tetragonal Lu₃PdNi₂ (P4/mmm), under biaxial strain of -2% in the (100) plane; DFT (PBEsol); V/N: 18 Å^3/atom
SnNb2O6 (C2/c), +1.5% biaxial strain in the (001) plane; r2SCAN meta-GGA; V/N: 13 Å^3/atom; vs lab value: unstrained SnNb2O6 (C2/c): volume 12.87 Å³/atom (diffraction)
cubic La₃Cu₃Bi₄ (I-43d); MACE-MPA-0 (machine-learned potential); V/N: 26 Å^3/atom
tetragonal AgAlSiTe₄ (I-4), +1.6% axial strain in the [001] direction; LAK; V/N: 33 Å^3/atom
hexagonal InNbCN (P-6m2); DFT (PBEsol); V/N: 12 Å^3/atom
orthorhombic CoRh₃Cu₄Al₈ (Imm2), under biaxial strain of -0.75% in the (001) plane; r2SCAN meta-GGA; V/N: 13 Å^3/atom
tetragonal MnNi₅Ga₄ (P4/mmm); MACE-MPA-0 (machine-learned potential); V/N: 12 Å^3/atom
HfZr2Pt4Bi4 (I-42m); PET-OMAD-S (machine-learned potential); V/N: 24 Å^3/atom